## LiTiRuGe (F-43m)
DFT (PBEsol) results
heat of formation: -0.50 eV atom⁻¹

## LiYCu4Te4 (P2/m)
r2SCAN+rVV10 results
atomic volume: 22.0 Å^3/atom

## Cu2P2SeS (Cc)
DFT (r2SCAN) results
heat of formation: -0.22 eV atom⁻¹

## AgNbO3 (R3c)
DD-r2SCANH with spin-orbit coupling results
difference between the lowest direct and fundamental band gaps (E_dir − Eg) in DD-r2SCANH: 0.11 eV

## Sc3BSb (Pm-3m)
DFT (r2SCAN) results
atomic volume: 19.8 Å^3/atom

## ScSeBr (Cmcm)
HSE06+D3 results
computed minimum direct band gap: 2.46 eV
density: 4.19 g cm⁻³
E_compound − E_competing phases: 33 meV per atom

## BiTeI (Pnma)
r2SCAN+rVV10 results
heat of formation: -0.37 eV atom⁻¹
observed: BiTeI (P3m1): formation enthalpy -82.58 kJ/mol (298 K, EMF data of Aliev and Babanly 2008)

## Bi2OS2 (P4/nmm)
r2SCAN+rVV10 results
DOS effective mass of electrons mde: 1.47 m₀
minimum directional electron effective mass: 0.17 m₀
largest principal value of the conduction-band effective mass tensor: 22.91 m₀
energy separation to the next conduction band at the CBM: 0.12 eV
m*_DOS,h: 1.18 m₀
hole effective mass in the lightest direction: 0.14 m₀

## ThCoGa (P-62m)
DFT (r2SCAN) results
fraction of incident solar radiation absorbed by a flat surface: 40 %
plasmonic quality factor −ε1/ε2 at 250 nm: 0.42
reflectance R at λ = 250 nm: 54 %
visible light transmittance of a film 10 nm thick: 19 %

## Cs2Sn2O3 (Pnma)
r2SCAN+rVV10 results
computed minimum direct band gap: 2.88 eV

## KZnSb (P4/nmm)
HSE06+D3 results
atomic volume: 26.7 Å^3/atom
observed: KZnSb (P63/mmc): volume 31.24 Å³/atom (diffraction)

## Rb2NaBiF6 (Fm-3m)
hybrid DFT (HSE06) results
magnetization M: 0.00 μ_B/atom

## Na3MgPd2Hg4 (P4/mbm)
DFT (PBEsol) results
atomic volume: 21.3 Å^3/atom

## Ta3Re3Si2B (P-62m)
DFT (r2SCAN) results
computed Eg: 0.00 eV

## Ba2MgGe2 (P4/mbm)
r2SCAN+rVV10 results
width of the spectral range with hyperbolic behavior: 0.00 eV
C* value in CIELAB colour space: 6
CIE 1976 lightness (L*): 72
CIELAB a*: -5
colour coordinate b*: -3
lowest of the three principal plasma energies: 1.48 eV

## Hf5Ni5Al3Sb2 (C2)
r2SCAN, from the Fermi surface results
average plasma frequency ωp: 1.19 eV

## SnGeI4 (P2/c)
rev-vdW-DF2 results
heat of formation: -0.40 eV atom⁻¹

## SrAlGeH (P3m1), temperature: 300, doping: 19
DFT (r2SCAN) results
m*_cond (10¹⁹ electrons/cm³, 300 K): 0.31 m₀
Nv*K* for 10¹⁹ electrons/cm³ at T = 300 K: 9.8
doping-optimized n-type power factor at 300 K for a 10 fs scattering time: 20.4 μW/(cm K²)
peak thermoelectric power factor (PF) for electrons along the most favorable axis at 300 K with a constant relaxation time of 10 fs: 27.9 μW/(cm K²)
thermoelectric power factor (PF) anisotropy ratio, best/worst axis, with electron doping optimized for the best axis (T = 300 K): 5.2
conductivity effective mass m*c for 10¹⁹ cm⁻³ p-type doping at 300 K: 0.62 m₀

## LaLuHgCd (F-43m)
DFT (r2SCAN) results
atomic volume: 27.2 Å^3/atom

## SnF (R-3m)
HSE06 with spin-orbit coupling results
bandgap calculated using HSE06 with SOC: 0.00 eV
topological gap (HSE06): 0.00 eV

## Y2CuSi3 (Imm2)
phonons alone in PBEsol, at 300 K results
electronic mean free path ℓ at T = 300 K: 8.7 nm

## Na2SnI4 (P-1)
DFT (r2SCAN) results
atomic volume: 39.0 Å^3/atom

## Li2SnSiS4 (Cm)
r2SCAN+rVV10 results
density: 2.92 g cm⁻³
E_compound − E_competing phases: 14 meV per atom
crystal binding energy relative to isolated atoms: 4.00 eV atom⁻¹

## ThTe2I2 (C2/m)
r2SCAN+rVV10, averaged at 300 K results
mean hole effective mass mh*: 1.44 m₀